Computed values

HSE06 run on monoclinic SnGe3Se8 (No. 5) finished: lattice constant a = 8.596 Å, lattice constant b = 9.697 Å, lattice constant c = 8.599 Å, density = 4.487 g/cm³, mean distance to the nearest neighbour = 2.380 Å, β of the conventional cell = 90.02 °
r2SCAN run on cubic Mn8N (No. 225), O incorporated on the N sublattice, site fraction 1/4 (remark: doubtful: the cells may be in different spin or electronic states, so their differences needn't come from the stated change) finished: lattice constant a = 7.492 Å, mean distance from the doped site to its 6 nearest neighbours = 1.977 Å, change in volume per atom = -9.649 %
r2SCAN run on B1 LiF finished: lattice constant a = 3.979 Å; vs measured: a = 4.03 Å (rock-salt)
r2SCAN run on CeCo4B4-type YRh4B4, S incorporated on the B sublattice, site fraction 1/16 finished: lattice constant a = 5.342 Å, lattice constant c = 7.468 Å, mean distance from the doped site to its nearest neighbour = 1.978 Å, change in volume per atom = 1.964 %
r2SCAN run on orthorhombic Ti13Nb3 (No. 38), Mo incorporated on the Ti sublattice (site 1 of 7), site fraction 1/26 finished: lattice constant a = 6.524 Å, lattice constant b = 8.980 Å, lattice constant c = 9.443 Å, mean distance from the doped site to its 10 nearest neighbours = 2.827 Å, change in volume per atom = -0.803 %
PBEsol run on rhombohedral CsIF6 (No. 148) (remark: doubtful) finished: lattice constant a = 8.112 Å, lattice constant c = 8.273 Å
r2SCAN run on MgY4Zn2Al (R-3m) finished: lattice constant a = 5.142 Å, lattice constant c = 25.29 Å, density = 4.626 g/cm³, mean distance to the nearest neighbour = 3.094 Å, shortest distance between two atoms = 3.062 Å
r2SCAN run on tetragonal Ta3Nb5 (No. 123) finished: lattice constant a = 3.302 Å, lattice constant c = 13.22 Å
r2SCAN run on LiTaCoGa (F-43m), Mo substituting for Ta, 1 in 8 finished: lattice constant a = 5.866 Å, mean distance from the doped site to its 8 nearest neighbours = 2.517 Å, change in volume per atom = -0.227 %
r2SCAN+rVV10 run on monoclinic TaMo3S4Te4 (No. 6) finished: lattice constant a = 5.850 Å, lattice constant b = 3.366 Å, lattice constant c = 13.66 Å
r2SCAN run on MnI2O6 (P21) (remark: not the ground state) finished: lattice constant a = 5.622 Å, lattice constant b = 5.036 Å, lattice constant c = 9.681 Å, β of the conventional cell = 90.28 °; vs measured: a = 11.268, b = 5.05, c = 11.261 Å (powder X-ray diffraction, on the paper's own axes)
r2SCAN run on L10 AuCu, Ge incorporated on the Au sublattice, 12.5% Ge substitution finished: lattice constant a = 2.887 Å, lattice constant c = 3.468 Å, mean distance from the doped site to its 12 nearest neighbours = 2.717 Å, change in volume per atom = -0.496 %
r2SCAN+rVV10 run on orthorhombic CdSnSCl2 (No. 63) finished: lattice constant a = 3.978 Å, lattice constant b = 12.96 Å, lattice constant c = 9.571 Å
PBEsol run on RuGaO4, film, in (001) orientation,, film thickness ca. 8 Å, Miller indices {101} referred to the underlying tetragonal lattice finished: lattice constant a = 4.496 Å, lattice constant b = 5.433 Å, mean distance to the nearest neighbour = 1.859 Å, height between the outermost atoms = 6.613 Å
r2SCAN run on trigonal MgZn5SeTe5 (No. 156) finished: lattice constant a = 4.310 Å, lattice constant c = 21.07 Å
r2SCAN run on orthorhombic Co3Ni3Si4 (No. 25) finished: lattice constant a = 3.783 Å, lattice constant b = 4.746 Å, lattice constant c = 6.542 Å
r2SCAN run on rhombohedral MgZnSeTe (No. 160), P incorporated on the Se sublattice, site fraction 1/16 finished: lattice constant a = 4.264 Å, lattice constant c = 20.99 Å, mean distance from the doped site to its 4 nearest neighbours = 2.410 Å, change in volume per atom = -0.292 %
r2SCAN run on tetragonal TaW4Ir5 (No. 123) finished: lattice constant a = 2.776 Å, lattice constant c = 19.54 Å, density = 20.70 g/cm³, mean distance to the nearest neighbour = 2.744 Å, shortest distance between two atoms = 2.726 Å
r2SCAN+D3(BJ) run on 4Hb-TaS2 (No. 194), Se incorporated on the S sublattice (site 1 of 2), site fraction 1/24 finished: lattice constant a = 3.345 Å, mean distance from the doped site to its 3 nearest neighbours = 2.582 Å, change in volume per atom = 0.470 %
r2SCAN run on Ti2Ru3Sb2 (R3m), As substituting for Sb (11-fold site), 1 in 14 finished: lattice constant a = 4.367 Å, lattice constant c = 21.20 Å, mean distance from the doped site to its 11 nearest neighbours = 2.834 Å, change in volume per atom = -0.693 %
PBEsol run on cubic Fe3Pt (No. 223) finished: lattice constant a = 4.656 Å
PBEsol run on B-type Y2O3 finished: lattice constant a = 13.83 Å, lattice constant b = 3.471 Å, lattice constant c = 8.558 Å; vs measured: a = 13.892, b = 3.494, c = 8.614 Å (synchrotron powder XRD, on the paper's own axes)
PBEsol run on thortveitite-type Sc2Ge2O7 (C2/m) finished: lattice constant a = 6.514 Å, lattice constant b = 8.714 Å, lattice constant c = 4.929 Å
r2SCAN run on tetragonal Ti5WZn2 (No. 139), Nb incorporated on the Ti sublattice (next to 8 Ti, 2 W and 4 Zn), site fraction 1/20 finished: lattice constant a = 4.527 Å, lattice constant c = 12.48 Å, mean distance from the doped site to its 14 nearest neighbours = 2.938 Å, change in volume per atom = 0.135 %
r2SCAN run on ScGa2AlN4 (Cmmm) finished: lattice constant a = 6.021 Å, lattice constant b = 8.461 Å, lattice constant c = 3.018 Å
PBEsol run on Co3Ni (P-6m2), Fe substituting for Co (next to 9 Co and 3 Ni), 8.33% Fe finished: lattice constant a = 2.452 Å, lattice constant c = 7.966 Å, mean distance from the doped site to its 12 nearest neighbours = 2.454 Å, change in volume per atom = 0.145 %
r2SCAN run on GeSiC2 (Ama2) finished: lattice constant a = 2.661 Å, lattice constant b = 10.12 Å, lattice constant c = 8.426 Å, density = 3.652 g/cm³, mean distance to the nearest neighbour = 1.728 Å, shortest distance between two atoms = 1.445 Å
PBEsol run on hexagonal CoNi5 (No. 187) finished: lattice constant a = 2.449 Å, lattice constant c = 12.02 Å, density = 9.373 g/cm³, mean distance to the nearest neighbour = 2.441 Å, shortest distance between two atoms = 2.432 Å
r2SCAN run on orthorhombic BaIrP (No. 64) finished: lattice constant a = 10.01 Å, lattice constant b = 7.711 Å, lattice constant c = 7.708 Å, density = 8.053 g/cm³, mean distance to the nearest neighbour = 2.618 Å, shortest distance between two atoms = 2.236 Å
r2SCAN run on AuGa5Te8 (C2) finished: lattice constant a = 8.557 Å, lattice constant b = 11.95 Å, lattice constant c = 8.554 Å
r2SCAN+D3(BJ) run on Li2OsCl6 (R-3) finished: lattice constant a = 6.162 Å, lattice constant c = 17.10 Å
r2SCAN run on hexagonal V3AlC2 (No. 194), B incorporated on the C sublattice, site fraction 1/16 finished: lattice constant a = 2.910 Å, lattice constant c = 17.86 Å, mean distance from the doped site to its 6 nearest neighbours = 2.069 Å, change in volume per atom = 0.397 %